[GFN1-xTB (tight binding)] W2SSe3 in P3m1, under uniaxial strain of +0.75% in the [1-100] direction: average volume per atom = 18 Å³/atom
[PET-OMat-S (machine-learned potential)] stannite Cu2CdSnSe4 in I-42m: average volume per atom = 25 Å³/atom [experimental value: volume = 24.26 Å³/atom (diffraction)]
[PBE+D3(BJ)] InS in C2/m: average volume per atom = 23 Å³/atom [experimental value: InS (Pnnm): volume = 23.29 Å³/atom (diffraction)]
[DFT (PBE)] cubic InP in F-43m, (001) in-plane biaxial strain of +2%: average volume per atom = 27 Å³/atom [experimental value: unstrained InP (F-43m): volume = 25.03 Å³/atom (diffraction)]
[DFT (r2SCAN)] Mg3Zn3Ga4N8 in C2: average volume per atom = 12 Å³/atom
[DFT (PBEsol)] Zn3SeTe2 in P3m1, +1% biaxial strain in the (0001) plane: average volume per atom = 26 Å³/atom
[DFT (PBEsol)] Sc12MnCoTe4 in P-62m: average volume per atom = 21 Å³/atom
[DFT (PBE)] GeTi3O8 in Pmmm: average volume per atom = 10 Å³/atom
[MACE-MPA-0 (machine-learned potential)] AsSbSTe2 in Pm: average volume per atom = 31 Å³/atom
[PET-OMAD-S+D3(BJ) (machine-learned potential)] Ga2SeS in P-6m2, under uniaxial strain of +1% in the [1-100] direction: average volume per atom = 22 Å³/atom
[DFT (PBEsol)] WMo2Si6 in C222, -1.5% uniaxial strain along [010]: average volume per atom = 13 Å³/atom
[PET-OMat-S (machine-learned potential)] SmNi2Si3 in P6/mmm: average volume per atom = 15 Å³/atom
[MACE-MPA-0 (machine-learned potential)] InBAsSb in Pmm2, at 3 GPa (remark: doubtful: it relaxed to a cell whose proportions differ from the given one's by over 8%): average volume per atom = 22 Å³/atom
[PET-OMAD-S (machine-learned potential)] Ta2S5 in C2/m, external pressure of 2 GPa (remark: doubtful): average volume per atom = 23 Å³/atom
[DFT (PBEsol)] TaNbN2 in P3m1, external pressure of 10 GPa: average volume per atom = 12 Å³/atom
[GFN1-xTB (tight binding)] GeC7 in P-43m: average volume per atom = 7 Å³/atom
[DFT (PBEsol)] NaCl-type ScAs: average volume per atom = 20 Å³/atom [experimental value: volume = 20.39 Å³/atom (diffraction)]
[PET-OMAD-S (machine-learned potential)] Al3As2Sb in I-4m2: average volume per atom = 25 Å³/atom
[DFT (PBE)] RbPb2AsBr2 in P-6m2: average volume per atom = 35 Å³/atom
[DFT (PBEsol)] Cu2SeSO8 in Amm2, (001) in-plane biaxial strain of -3%: average volume per atom = 11 Å³/atom
[DFT (PBE)] Ba2ZrTiO6 in P4/mmm: average volume per atom = 14 Å³/atom
[PET-OMat-S (machine-learned potential)] Zn4SSe2Te in P3m1, (0001) in-plane biaxial strain of +1.6%: average volume per atom = 25 Å³/atom
[PBE+U] Sr3LaCr2O8 in Amm2: average volume per atom = 14 Å³/atom
[SevenNet-0 (machine-learned potential)] Fe4CoNi3 in I4/mmm, -1.5% uniaxial strain along [001]: average volume per atom = 11 Å³/atom
[DFT (r2SCAN)] Zn3SiGe2N6 in C2/m: average volume per atom = 9 Å³/atom
[non-SCC DFTB (tight binding)] 3C-SiC in F-43m, -2% biaxial strain in the (001) plane: average volume per atom = 10 Å³/atom [experimental value: unstrained SiC (F-43m): volume = 10.35 Å³/atom (diffraction)]
[GFN1-xTB (tight binding)] fluorite-type CoSi2 in Fm-3m, (001) in-plane biaxial strain of -1%: average volume per atom = 14 Å³/atom [experimental value: unstrained CoSi2 (Fm-3m): volume = 12.87 Å³/atom (diffraction)]
[SevenNet-0 (machine-learned potential)] delafossite AgAlO2 in R-3m: average volume per atom = 11 Å³/atom [experimental value: AgAlO2 (P63/mmc): volume = 11.09 Å³/atom (diffraction)]
[MACE-MPA-0 (machine-learned potential)] Pt2Si in Pnma: average volume per atom = 15 Å³/atom [experimental value: Pt2Si (I4/mmm): volume = 15.49 Å³/atom (diffraction)]
[PBE+D3(BJ)] Mo3VS8 in Imm2: average volume per atom = 17 Å³/atom
[MACE-MPA-0 (machine-learned potential)] Zn2SSe in P3m1, +1.5% biaxial strain in the (0001) plane: average volume per atom = 22 Å³/atom
[DFT (PBE)] GeTiO4 in P-3m1: average volume per atom = 23 Å³/atom